Calculated properties

At the PBEsol level, Cu3In2AlO6 (space group C2/m) (+3% biaxial strain in the (001) plane) shows a volume of 12.8 Å^3/atom.
At the PET-OMAD-S (machine-learned potential) level, RbKTiCl6 (space group F-43m) (-0.5% uniaxial strain along [001]) shows a volume of 26.3 Å^3/atom.
According to r2SCAN+rVV10, Cl<sub>2</sub>MoN<sub>2</sub>W (space group P-6m2) (at 5 GPa) has a volume of 13.2 Å^3/atom.
At the PBEsol level, AlAsGaSb (space group P3m1) shows a volume of 25.7 Å^3/atom.
According to PBEsol, Mo2SbS2 (space group P21/m) (-3% biaxial strain in the (001) plane) has a volume of 17.8 Å^3/atom. When unstrained Mo2SbS2 (P21/m) is measured, the volume is 18.68 Å³/atom (diffraction).
According to PBE, Co<sub>2</sub>S<sub>6</sub>Ta<sub>9</sub> (space group P-62m) has a volume of 18.0 Å^3/atom.
At the SevenNet-l3i5 (machine-learned potential) level, CsLiO<sub>6</sub>Ta<sub>2</sub> (space group P4/mmm) shows a volume of 13.3 Å^3/atom.
According to PBEsol, NaAgTa2O6 (space group R3) (at 2 GPa) has a volume of 11.8 Å^3/atom.
At the PBE level, WSiC2 (space group P3m1) shows a volume of 11.6 Å^3/atom.
At the PW91 level, AsAuLi<sub>2</sub> (space group Fm-3m) shows a volume of 15.4 Å^3/atom.
At the PBE level, HfMo<sub>2</sub>N<sub>4</sub>W (space group P2/m) (at 6 GPa) shows a volume of 10.4 Å^3/atom.
At the PBEsol level, HfLiZr<sub>2</sub> (space group Pmm2) shows a volume of 20.9 Å^3/atom.
At the LDA level, Pb2Si3C3Sn2 (space group R3m) shows a volume of 17.7 Å^3/atom.
According to PET-MAD-S 1.6 (machine-learned potential), La<sub>2</sub>O<sub>5</sub>Ti (space group Pnma) (-2% biaxial strain in the (001) plane) has a volume of 15.3 Å^3/atom. Experiment gives unstrained La2O5Ti (Pnma) a volume of 15.47 Å³/atom (diffraction).
According to rigid-ion Morse (force field), O<sub>6</sub>SnSr<sub>2</sub>Ti (space group P4/mmm) (at 9 GPa) has a volume of 12.1 Å^3/atom.
At the PBE level, AlGaNSb (space group Pmm2) shows a volume of 19.2 Å^3/atom.
At the PBE level, CuMn<sub>6</sub>Zn<sub>16</sub>Zr<sub>6</sub> (space group Fm-3m) shows a volume of 16.0 Å^3/atom.
At the LDA level, ordered AlP<sub>0.25</sub>As<sub>0.75</sub> (space group R3m) (-1.5% biaxial strain in the (0001) plane) shows a volume of 21.3 Å^3/atom.
At the PBE level, Hf3NbFe8 (space group P3m1) (+0.8% uniaxial strain along [0001]) shows a volume of 13.9 Å^3/atom.
According to PBEsol, AgIn (space group P4/mmm) (+0.5% biaxial strain in the (100) plane) has a volume of 19.8 Å^3/atom.
At the PET-MAD-S 1.6 (machine-learned potential) level, C<sub>4</sub>PdPtRb<sub>4</sub> (space group P-3m1) (+1.5% biaxial strain in the (0001) plane) shows a volume of 26.7 Å^3/atom.
According to PBEsol, HfO<sub>6</sub>Sr<sub>2</sub>Ti (space group P4/mmm) (-1.5% biaxial strain in the (100) plane) has a volume of 12.5 Å^3/atom.
At the PET-OMat-S+D3(BJ) (machine-learned potential) level, ordered AlSb<sub>0.75</sub>P<sub>0.25</sub> (space group P-43m) shows a volume of 26.6 Å^3/atom.
At the MACE-MPA-0 (machine-learned potential) level, ordered Ta<sub>1.5</sub>Nb<sub>0.5</sub>O<sub>5</sub> (space group Pm) (-1% uniaxial strain along [010]) shows a volume of 14.2 Å^3/atom.